* PbGe2Si2 (space group No. 160), under 1 GPa: rev-vdW-DF2 volume 25.6 Å³/atom
* TlBiO3 (space group No. 221): PW91 density of states within about 0.2 eV of the Fermi level 0.412 states/eV per atom
* orthorhombic Cu3AsS4, (001) biaxial strain, ε = +1.6%: r2SCAN longest distance from S to its first shell of neighbours 2.332 Å, strain normal to the (001) plane -0.817 %
* ordered InGa0.5Al0.5O3 (space group No. 187): GW (G₀W₀@PBE) theoretical band gap 3.07 eV
* MnFePd (space group I4mm), on the lattice of MnFeNi: vdW-DF-cx net magnetic moment 0.00 μB/atom
* rock-salt CaSe (space group Fm-3m), at 0.5 GPa: PBE hole mass (harmonic mean over directions) 0.401 m_e
* ordered Mg0.5Cd0.25Zn0.25O (space group No. 139): PBE density 5.497 g/cm³, mean distance to the nearest neighbour 2.168 Å, lattice constant a 4.465 Å, lattice constant c 17.60 Å
* 14H-SiC, +1.6% strain along [11-20], no Poisson relaxation: Tersoff (force field) energy relative to the unstrained cell 4.130 meV/atom, uniaxial stress, positive in tension 8.118 GPa
* L12 PtCu3: r2SCAN density of states within about 0.2 eV of the Fermi level 0.406 states/eV per atom, mean Fermi velocity 5.778 10⁵ m/s
* SrPSe3 (space group P21/c), +1.5% biaxial strain in the (001) plane: PBE lattice constant a 7.229 Å, lattice constant b 8.015 Å, lattice constant c 11.94 Å, density 4.180 g/cm³, mean distance to the nearest neighbour 2.414 Å, shortest distance from Sr to its first shell of neighbours 3.222 Å; vs expt.: SrPSe3 (P21/c): a = 6.963 Å (single crystal, single-crystal X-ray diffraction, on the paper's own axes)
* NbSe2, isolated sheet, +1% uniaxial strain along the shortest lattice vector: PBE theoretical band gap 0.00 eV
* ZrTi2N2O (space group No. 107), (100) biaxial strain, ε = +1.5%: RPBE volume 11.1 Å³/atom
* ordered CsBr0.5I0.5 (space group No. 123): BLYP volume 58.1 Å³/atom
* La2RuAlO6 (space group P4/mmm): PBE volume 11.8 Å³/atom
* AgWO3 (space group No. 221): PBEsol (remark: without LO-TO splitting) highest zone-center phonon frequency 632 cm-1
* CuVSSe (space group No. 25), (001) biaxial strain, ε = -0.5%: AM05 density of states within about 0.2 eV of the Fermi level 0.448 states/eV per atom, mean Fermi velocity 2.469 10⁵ m/s, spin polarisation near the Fermi level 99.84 %, largest spin moment on one atom 1.881 μB